the RPA on the bulk modulus (on r²SCAN's orbitals) predicts that YZr3N4 in Pm-3m has a random phase approximation (RPA) bulk modulus B of 238 GPa. the RPA on the bulk modulus (on r²SCAN's orbitals) gives rock-salt YN a random phase approximation (RPA) bulk modulus B of 167 GPa. the RPA on the bulk modulus (on r²SCAN's orbitals) predicts that OsB in P-6m2, No. 187 has a random phase approximation (RPA) bulk modulus B of 379 GPa. In the lab, it shows a bulk modulus of 431 GPa (powder). the RPA on the bulk modulus (on r²SCAN's orbitals) predicts that dhcp La in P6<sub>3</sub>/mmc, No. 194 has a random phase approximation (RPA) bulk modulus B of 28.3 GPa. When it is measured, the bulk modulus is 28 GPa (293 K, adiabatic). the RPA on the bulk modulus (on r²SCAN's orbitals) gives Zr3Ge2 in P4/mbm a random phase approximation (RPA) bulk modulus B of 134.6 GPa. the RPA on the bulk modulus (on r²SCAN's orbitals) predicts that Sc<sub>2</sub>BiO<sub>2</sub> in I4/mmm, No. 139 has a random phase approximation (RPA) bulk modulus B of 88 GPa. the RPA on the bulk modulus (on r²SCAN's orbitals) predicts that Sc3GeS2 in Immm has a random phase approximation (RPA) bulk modulus B of 96.3 GPa. the RPA on the bulk modulus (on r²SCAN's orbitals) gives MoZnAl2 in I4/mmm a random phase approximation (RPA) bulk modulus B of 141 GPa.